Cs₃AsO₂S₂ (space group Imm2, #44) was studied in r2SCAN, where its calculated E_gap equals 3.4 eV.
Within PBEsol, Ca3HfZrO7 (space group I4mm) is found to have a calculated lowest direct bandgap of 3.457 eV.
ZnBeSeTe (space group Pmm2, #25) was studied in DD-r2SCANH+SOC, where its calculated lowest direct bandgap equals 2.562 eV.
Cu3Au-type SnNi₃ (under uniaxial strain of -2.4% in the [001] direction) was studied in PET-OMat-S (machine-learned potential), where its volume per atom equals 13 Å^3/atom. When unstrained SnNi3 (Pm-3m) is measured, the volume is 13.03 Å³/atom (diffraction).
pyrite-type PbO₂ (+4.5% [001] uniaxial strain, lateral dimensions fixed) was studied in LDA, where its strain-induced change in total energy equals 16.68 meV per atom and its uniaxial stress (+ tensile, − compressive) equals 8.762 GPa.
Within r2SCAN+rVV10, Pb₅Se₆ (space group R3̄m, #166) is found to have a volume per atom of 28 Å^3/atom.
Within HSE06, Al₃Co₂W₃ (space group P6̄2m, #189) (+2.4% isotropic strain within the (112̄0) plane) is found to have a D(E) averaged from about 0.2 eV below to about 0.2 eV above E_F of 0.391 states/eV per atom, a strain-induced change in total energy of 16.89 meV per atom and an average of the two in-plane principal stresses (tension taken as positive) of 8.124 GPa.
Mo₂W₆V₃ (space group C2/m, #12) was studied in HSE06, where its calculated E_gap equals 0.0 eV.
Within r2SCAN+rVV10, C₁₄H₈Se₂ (space group P2₁/c, #14) ((100) biaxial strain, ε_∥ = +2%, ε_⊥ = 0) is found to have a calculated lowest direct bandgap of 2.571 eV.
Be₄CdS₃Te₂ (space group Imm2, #44) was studied in r2SCAN, where its volume per atom equals 20 Å^3/atom.
K3AlF6 (space group Fm-3m) (+2% biaxial strain in the (001) plane, other dimensions held) was studied in r2SCAN, where its calculated E_gap equals 7.2 eV.
Within HSE06, MgRuNi2C (space group P4/mmm) is found to have a calculated E_gap of 0.0 eV.